DFT results

tetragonal Mg2ScZrAu2Ag2 [P-4m2, #115]
functional: DFT-r2SCAN
resistivity at 300 K: 28.2 μΩ cm

orthorhombic TiV2Ru [Immm, #71]
functional: DFT-PBEsol
resistivity at 300 K: 9.5 μΩ cm

tetragonal RuRh2Al3 [P4/mmm, #123], at the lattice parameters of RuCo2Al3
functional: DFT-PBEsol
resistivity at 300 K: 4.0 μΩ cm

cubic Y3GaN [Pm-3m, #221], under uniaxial strain of +1.6% in the [001] direction, other dimensions fixed
functional: DFT-PBEsol
resistivity at 300 K: 26.4 μΩ cm

orthorhombic VNb2CN2 [Amm2, #38], at the lattice parameters of TaNb2CN2
functional: DFT-PBEsol
resistivity at 300 K: 33.9 μΩ cm

tetragonal Y3MoRu4 [P4/mmm, #123]
functional: DFT-PBEsol
resistivity at 300 K: 25.1 μΩ cm

TiTa2Nb3N6 [P3m1]
functional: DFT-r2SCAN
resistivity at 300 K: 52.9 μΩ cm

NiInCu2 [I-4m2]
functional: DFT-PBEsol
resistivity at 300 K: 5.9 μΩ cm

Ti3C2Ge [P63/mmc], -1.6% biaxial strain in the (0001) plane
functional: DFT-PBEsol
resistivity at 300 K: 15.1 μΩ cm
expt.: unstrained Ti3C2Ge (P63/mmc): resistivity 26 μΩ cm (295 K)

rhombohedral Ti3Mo3PdAl [R3, #146]
functional: DFT-r2SCAN
remark: doubtful
resistivity at 300 K: 201.7 μΩ cm

L10 PdCd
functional: DFT-PBEsol
resistivity at 300 K: 3.1 μΩ cm

tetragonal ZrPd2Ag [I4/mmm, #139]
functional: DFT-PBEsol
resistivity at 300 K: 9.8 μΩ cm

Zr3WIn2C2 [P3m1]
functional: DFT-r2SCAN
resistivity at 300 K: 43.7 μΩ cm

hexagonal Ti4AlSiN2 [P-6m2, #187]
functional: DFT-PBEsol
resistivity at 300 K: 21.3 μΩ cm

AgLaPt [P4/nmm]
functional: DFT-PBEsol
resistivity at 300 K: 17.0 μΩ cm

NbWMo2 [F-43m]
functional: DFT-r2SCAN
resistivity at 300 K: 5.8 μΩ cm

cubic Pd2P [Fm-3m, #225]
functional: DFT-r2SCAN
resistivity at 300 K: 22.9 μΩ cm

tetragonal ScZrO [P4/nmm, #129]
functional: DFT-r2SCAN
resistivity at 300 K: 76.4 μΩ cm

tetragonal Hf2WIn [P4/mmm, #123]
functional: DFT-r2SCAN
resistivity at 300 K: 28.2 μΩ cm

V2AsC [P63/mmc]
functional: DFT-PBEsol
resistivity at 300 K: 28.0 μΩ cm
expt.: resistivity 130 μΩ cm (300 K)

trigonal Ta4WC2N3 [P3m1, #156]
functional: DFT-r2SCAN
resistivity at 300 K: 26.3 μΩ cm

tetragonal ordered Mo0.25W0.75 [P4/mmm, #123]
functional: DFT-r2SCAN
resistivity at 300 K: 5.9 μΩ cm

cubic Nb6ReAl [Pm-3, #200]
functional: DFT-PBEsol
resistivity at 300 K: 41.3 μΩ cm

ZrVW4 [F-43m], on the lattice of ZrNbW4
functional: DFT-PBEsol
resistivity at 300 K: 23.2 μΩ cm